Calculated properties

ThUPdPt5 [P4/mmm] was studied in r2SCAN+rVV10, where its V/N equals 18.0 Å3/atom.
Within GGA-PBEsol, BaSrZr2O3N2 [P4/nmm] is found to have a V/N of 15.6 Å3/atom.
Within r2SCAN+rVV10, Na3GeSe3 [P2_1/c] is found to have a V/N of 25.1 Å3/atom.
LuMn5Bi6 [R3m] was studied in r²SCAN, where its V/N equals 25.6 Å3/atom.
Within r²SCAN, MoGeSi [P4/mmm] (no spin) is found to have a V/N of 14.2 Å3/atom.
Within r²SCAN, LaLuAg2Au2 [Imm2] is found to have a V/N of 22.4 Å3/atom.
monoclinic sodium metathioantimonite was studied in r²SCAN, where its V/N equals 24.4 Å3/atom. In experiments on NaSbS2 (P-1), the volume is 23.95 Å³/atom (diffraction).
Lu3OsC4 [Immm] was studied in r²SCAN, where its V/N equals 12.8 Å3/atom.
Li2NiP [P6_3/mmc] was studied in r²SCAN, where its V/N equals 12.7 Å3/atom.
SrZn2SbAs [P3m1] was studied in r²SCAN, where its V/N equals 24.8 Å3/atom.
Within r²SCAN, wurtzite-derived zinc antimony nitride [Cmc2_1] is found to have a V/N of 12.9 Å3/atom.
Zn7(ClO4)(NO3)13 [P3] was studied in r2SCAN+rVV10, where its V/N equals 11.0 Å3/atom.